DFT results

Crystal; Space group; Case; Functional; Remark; Result; experiment
GaAlPBi; Pmm2; -; PBEsol; -; "modulus of rigidity (Hill average) 29.52 GPa; Hill-averaged Young's modulus 75.76 GPa; Voigt-Reuss-Hill Poisson ratio ν_VRH 0.283; aggregate compressional wave velocity VP 4.217 km/s; vt (polycrystal) 2.320 km/s; Debye temperature from elastic wave velocities 261.6 K"; -
MgGeN₂; R3m; -; mBJ; -; theoretical band-gap energy 1.36 eV; MgGeN2 (Pna21): band gap = 4.28 eV (film, optical transmittance)
ordered W₀.₅Mo₀.₅N; Imm2; -; PBEsol; doubtful: it includes the strain energy of another functional's geometry; E_rel (reference: P6̄m2 ordering, 25% unlike pairs) 2.745 meV per atom; -
Ga₂In₂PSbAs₂; C2; under 2 GPa; PBE; -; "longest Sb bond length in the first coordination shell 2.792 Å; relative volume variation -3.522 %"; -
Y3In2N5; R-3m; -; PBE; -; Debye temperature from elastic wave velocities 480.1 K; -
TiZrPb₂O₆; P4mm; ε_biax = -2.4% in the (100) plane; PBEsol; -; "total energy per atom referenced to zero strain 11.72 meV per atom; average in-plane normal stress (+ tensile, − compressive) -6.172 GPa"; -
BaPd2Bi2; P4/mmm; -; PET-OMat-S (machine-learned potential); -; "stiffness matrix element C44 17.43 GPa; Voigt-Reuss-Hill Poisson ratio ν_VRH 0.354; aggregate compressional wave velocity VP 2.750 km/s; vt (polycrystal) 1.309 km/s; Debye temperature from elastic wave velocities 144.3 K"; -
ordered MoS₁.₅Se₀.₅; P3m1; [11̄00] axis strained by +3.6%, remaining dimensions unchanged; HSE06@PBE; -; theoretical minimum direct energy gap 1.721 eV; -
GaTe; -; isolated sheet, fixed GaSe cell; HSE06; -; ionization potential 4.84 eV; -
WTiNa₂O₆; R3; under 6 GPa; PBEsol; -; average volume per atom 11.5 Å³/atom; -
Mo₃WS₄Se₄; P3m1; ε_biax = +2% in the (0001) plane; r²SCAN+rVV10; doubtful: the gap is so narrow that the bands may be inverted; electron band mass 0.55 m0; -
Ta2VC3; I4/mmm; -; PBE; -; formation energy per atom -0.57 eV atom⁻¹; -
MoRu₆Si₆; P6/mmm; fixed Co₆MoSi₆ cell; PBE; doubtful: the average over energy may be far from the value at the Fermi level itself, and can even change the other way; density of electronic states g(E) within roughly 0.4 eV on either side of the Fermi level 0.661 states/eV per atom; -
ordered PtGe₀.₂₅Si₀.₇₅; Pm; -1% [010] uniaxial strain; PBEsol; -; "lattice parameter a 5.651 Å; lattice parameter b 3.587 Å; c 5.993 Å; crystal density 12.81 g/cm^3; ⟨dNN⟩ 2.433 Å; minimum distance from Ge to its nearest neighbors 2.506 Å"; -
CuCoTe₄; P2₁/c; -; PBE; -; density of electronic states g(E) within roughly 0.4 eV on either side of the Fermi level 0.411 states/eV per atom; -
Bi₂Th; P4/nmm; -; PBEsol; doubtful; density of electronic states g(E) within roughly 0.2 eV on either side of the Fermi level 0.414 states/eV per atom; -
sillimanite (Al₂SiO₅); Pnma; ε_biax = +3% in the (100) plane, all other strains zero; PBEsol; -; electron band mass 0.40 m0; -
TiSiN; I4̄m2; -; PBE; -; formation energy per atom -0.54 eV atom⁻¹; -
trigonal Cr₂NaK₃O₈; -; -; PBE0; -; theoretical minimum direct energy gap 5.037 eV; -
TiCaCl₅; C2/c; +0.75% [001] uniaxial strain; PBEsol; -; "lattice parameter a 10.93 Å; lattice parameter b 7.754 Å; c 9.322 Å; crystal density 2.443 g/cm^3; ⟨dNN⟩ 2.427 Å; minimum distance from Ti to its nearest neighbors 2.338 Å"; -
BiPb; C2/m; +0.5% [100] uniaxial strain; PBE; -; average volume per atom 35.0 Å³/atom; -
ceria (CeO₂); -; +1.5% [111] uniaxial strain; HSE06; -; theoretical minimum direct energy gap 3.571 eV; unstrained CeO2 (fluorite, Fm-3m): smallest direct gap = 3.37 eV (powder, diffuse reflectance)
In2O3; C2/m; -; HSE06@PBE; -; theoretical band-gap energy 2.19 eV; In2O3 (Ia-3): band gap = 2.8 eV (indirect)
Ti₃Pb₂CaO₉; P4mm; -; PBEsol; -; theoretical minimum direct energy gap 2.581 eV; -